crystal, symmetry, case, method, result, experiment
ScB2C2, P4/mbm, -, LDA, density of states N(E) averaged over approximately EF ± 0.2 eV 0.167 states/eV per atom; polycrystalline shear modulus in the Voigt-Reuss-Hill approximation 126.0 GPa; Young's modulus (Voigt–Reuss–Hill average) 314.1 GPa; second-order elastic constant C11 610.3 GPa; second-order elastic constant C12 294.5 GPa; second-order elastic constant C13 15.64 GPa, -
NbIr, "Pmma, #51", -, GGA-PBEsol, volumetric mass density 15.13 g/cm^3; average nearest-neighbor distance ⟨dNN⟩ 2.743 angstrom; unit-cell parameter a 4.556 angstrom; b-axis length 2.819 angstrom; unit-cell edge length c 4.874 angstrom; mean bond length between the Nb site and its 12 nearest neighbours 2.814 angstrom, "NbIr (L1_0, P4/mmm): density 15.2 g/cm³"
LaRuSi3, "I4mm, #107", -, GGA-PBEsol, volumetric mass density 6.082 g/cm^3; average nearest-neighbor distance ⟨dNN⟩ 2.504 angstrom; unit-cell parameter a 4.228 angstrom; unit-cell edge length c 9.906 angstrom; mean bond length between the Ru site and its 5 nearest neighbours 2.358 angstrom, "a = 4.263, c = 9.944 Å (BaNiSn3-type tetragonal, powder X-ray diffraction)"
MgBe2N2, "P-3m1, #164", -1% [0001] uniaxial strain, PET-MAD-S 1.6 (machine-learned potential), mean phonon thermal conductivity κph at a temperature of 300 K 40.21 W m⁻¹ K⁻¹; lattice thermal conductivity perpendicular to the c axis at room temperature 45.31 W m⁻¹ K⁻¹; c-axis component of the lattice thermal conductivity tensor at room temperature 30.02 W m⁻¹ K⁻¹; average lattice thermal conductivity of the isotopically pure crystal at room temperature 42.28 W m⁻¹ K⁻¹, -
CrB-type NiB, -, (001) in-plane biaxial strain of +3%, r²SCAN, wavenumber of the lowest-lying optical phonon at the Brillouin zone centre (negative if imaginary) 191.4 1/cm, -
hexagonal La2O2S, -, -, PET-OMAD-S (machine-learned potential), second-order elastic constant C44 35.13 GPa; Poisson's ratio νH in the Hill approximation 0.307; polycrystalline P-wave velocity 5.080 km s⁻¹; transverse sound velocity vt of the polycrystalline aggregate 2.683 km s⁻¹; Debye characteristic temperature from elastic data 331.1 K, -
CsCl-type LiAg, -, -, GGA-PBEsol, dimensionless electron–phonon coupling λel-ph 0.396; electronic mean free path ℓ at room temperature 14.24 nm, -
GaAlPSb, "P3m1, #156", -, GGA-PBEsol, "second-order elastic constant C33 140.0 GPa; second-order elastic constant C44 28.51 GPa; Poisson's ratio νH in the Hill approximation 0.266; theoretical Vickers hardness (Hv, empirical model) 5.546 GPa; polycrystalline P-wave velocity 5.194 km s⁻¹; transverse sound velocity vt of the polycrystalline aggregate 2.934 km s⁻¹", -